NiAs-type MgSe
functional: HSE06 hybrid DFT
calculated smallest direct gap: 3.408 eV
lab value: MgSe (zincblende, F-43m): band gap = 4.0 eV

Zr3NbAl2C2 (P3m1)
functional: WC
average DOS within approximately ±0.2 eV of the Fermi level: 0.382 states/eV per atom

Sc3InN4 (Pmmm), -2.4% equibiaxial strain in (010)
functional: SCAN+rVV10
calculated smallest direct gap: 1.096 eV

In2Al5Sb7 (R3m)
functional: HSE06 hybrid DFT
V/N: 31 A^3/atom

B2 RuTi
functional: DFT (PBEsol)
average DOS within approximately ±0.4 eV of the Fermi level: 0.288 states/eV per atom
Hill shear modulus: 115.7 GPa
polycrystalline Young's modulus (Hill): 298.1 GPa
elastic modulus C11: 445.8 GPa
elastic modulus C12: 128.7 GPa
elastic modulus C44: 93.54 GPa

Mg3MnSe2Te2 (R3m)
functional: LDA+U
remark: not the ground state
magnetic moment: 0.6 μ_B/atom

VMoPd (P4/nmm)
functional: PET-OMAD-S (machine-learned potential)
elastic modulus C44: 75.63 GPa
isotropic Poisson ratio (VRH): 0.354
longitudinal wave velocity of the polycrystalline aggregate: 5.625 km s⁻¹
transverse elastic wave velocity in the polycrystal: 2.673 km s⁻¹
θD^el: 368.8 K

SrMg3S4 (P4/mmm)
functional: DD-RSH-CAM
calculated bandgap: 3.6 eV

Y2MnRe3Al4C2 (Fmmm), on the lattice of Y2MnFe3Al4C2
functional: rMS-RPBEl
magnetic moment: 0.1 μ_B/atom

ScZrV2Bi2 (I4mm), same cell size and shape as ScZrV2Sb2
functional: HSE12s
average DOS within approximately ±0.2 eV of the Fermi level: 0.454 states/eV per atom

Mg2Ga2Se3Te2 (P-3m1), same cell size and shape as Mg2Al2Se3Te2
functional: B1WC
calculated smallest direct gap: 2.196 eV

RbLiCaSe2 (I-4m2)
functional: HSE06 hybrid DFT
calculated bandgap: 3.4 eV

Ir2Co4AlGa5 (I4/mmm)
functional: SevenNet-l3i5 (machine-learned potential)
bulk modulus B0: 207 GPa

KLiTlTaSe4 (I222)
functional: DFT (PBEsol)
lowest zone-centre optic mode frequency (negative when imaginary): 21.15 cm^-1
direction-averaged optical dielectric constant: 6.814
directionally averaged long-wavelength refractive index: 2.610

Li6Cl2IBr3 (P1)
functional: PET-OMAD-S (machine-learned potential)
Hill shear modulus: 6.17 GPa
polycrystalline Young's modulus (Hill): 16.85 GPa
maximum zone-centre phonon frequency ω_max of the modelled cell: 373.9 cm^-1
mixing enthalpy with respect to Imm2 Li3ClI2 and Imm2 Li3ClBr2: 2.725 meV per atom
isotropic Poisson ratio (VRH): 0.365
longitudinal wave velocity of the polycrystalline aggregate: 3.238 km s⁻¹

AgSbSn2 (P4/mmm)
functional: PET-MAD-S 1.6 (machine-learned potential)
remark: doubtful: it relaxed to a cell whose proportions differ from the given one's by over 8%
formation energy from the elements: 0.2 eV atom⁻¹

CaBi2ZrO6 (R3)
functional: MACE-MPA-0 (machine-learned potential)
lowest zone-centre optic mode frequency (negative when imaginary): 72.94 cm^-1

Ca4Al3GaO10 (C2/m)
functional: LAK
remark: doubtful: it includes the strain energy of another functional's geometry
mixing enthalpy with respect to Fmmm Ca2Al2O5 and Fmmm Ca2Ga2O5: 2.925 meV per atom

SiP (C2/m), -1.5% uniaxial strain along [010]
functional: LC-ωPBE
calculated bandgap: 5.9 eV
lab value: unstrained SiP (Cmc21): band gap = 1.71 eV

Ti6Nb4CoPd (I4/mmm)
functional: vdW-DF3-opt2
average DOS within approximately ±0.4 eV of the Fermi level: 1.280 states/eV per atom

HfTiGe2 (R-3m)
functional: BEEF-vdW
formation energy from the elements: -0.5 eV atom⁻¹

Zn5S4Se (R3m)
functional: revTPSS
calculated smallest direct gap: 1.750 eV

Cs4RbCuO2Te (P4/mmm)
functional: mBEEF
formation energy from the elements: -1.2 eV atom⁻¹

HfS (P63/mmc), on the lattice of TiS
functional: AM05+SOC
average DOS within approximately ±0.2 eV of the Fermi level: 0.320 states/eV per atom
average band velocity magnitude at EF: 4.574 10⁵ m/s

MgScGe2 (P4/mmm)
functional: HSE06 hybrid DFT
elastic modulus C33: 158.3 GPa
elastic modulus C44: 18.44 GPa
isotropic Poisson ratio (VRH): 0.355
longitudinal wave velocity of the polycrystalline aggregate: 4.726 km s⁻¹
transverse elastic wave velocity in the polycrystal: 2.243 km s⁻¹
θD^el: 284.0 K

Cd4Pb2Se3STe2 (C2)
functional: HSE06 hybrid DFT
calculated bandgap: 1.6 eV

HgZnS2 (I-42d), pressure: 4.5 GPa
functional: r2SCAN meta-GGA
calculated smallest direct gap: 1.113 eV

BaPtGa3 (I4mm)
functional: DFT (PBEsol)
average DOS within approximately ±0.2 eV of the Fermi level: 0.487 states/eV per atom
Hill shear modulus: 31.05 GPa
polycrystalline Young's modulus (Hill): 81.48 GPa
elastic modulus C11: 111.1 GPa
elastic modulus C12: 36.12 GPa
elastic modulus C13: 61.49 GPa

Hg3SnSeTe3 (P4/mmm)
functional: SCAN
remark: doubtful: it includes the strain energy of another functional's geometry
formation energy from the elements: -0.1 eV atom⁻¹

TaWRu4Ir2 (C2/m)
functional: MS-PBEl
average DOS within approximately ±0.2 eV of the Fermi level: 0.763 states/eV per atom

WTi2Pt (P4/mmm)
functional: EAM (force field)
V/N: 17 A^3/atom

Na2AuCoO4 (Cm)
functional: WC
calculated bandgap: 0.6 eV